Computed values

At the PET-OMAD-S (machine-learned potential) level, orthorhombic PtPd (No. 59) shows an atomic volume of 15 A^3/atom.
At the HSE06 level, rhombohedral NaLiSn$_2$I$_6$ (No. 146) shows an atomic volume of 40 A^3/atom.
At the r2SCAN level, orthorhombic CrSi$_2$ (No. 70) (+2% biaxial strain in the (001) plane) shows an atomic volume of 12 A^3/atom. In the lab, unstrained CrSi2 (P6422) shows a volume of 12.02 Å³/atom (diffraction).
According to SCAN+rVV10, MoWSe2Te2 (P3m1) has an atomic volume of 23 A^3/atom.
At the r2SCAN-L level, tetragonal Ti$_2$WCu (No. 123) shows an atomic volume of 15 A^3/atom.
At the r2SCAN level, trigonal TiCrSi$_3$C$_5$ (No. 156) shows an atomic volume of 11 A^3/atom.
At the optPBE-vdW level, monoclinic Ag$_2$HgGeSe$_3$Te (No. 8) shows an atomic volume of 29 A^3/atom.
At the BEEF-vdW level, chalcopyrite AgTlSe$_2$ shows an atomic volume of 31 A^3/atom. Measurements on AgTlSe2 (P-31m) find a volume of 28.01 Å³/atom (diffraction).
At the PBEsol level, cubic PdGa (No. 221) shows an atomic volume of 14 A^3/atom. Experiment gives PdGa (P213) a volume of 14.68 Å³/atom (295 K, diffraction).
According to revTPSS, cubic Hf$_4$N (No. 221) (-1.5% uniaxial strain along [001]) has an atomic volume of 18 A^3/atom.
According to PET-OMAD-S (machine-learned potential), tetragonal Mo$_3$Ru (No. 123) has an atomic volume of 15 A^3/atom.
According to PET-MAD-S 1.6 (machine-learned potential), orthorhombic V$_5$Si (No. 65) has an atomic volume of 13 A^3/atom.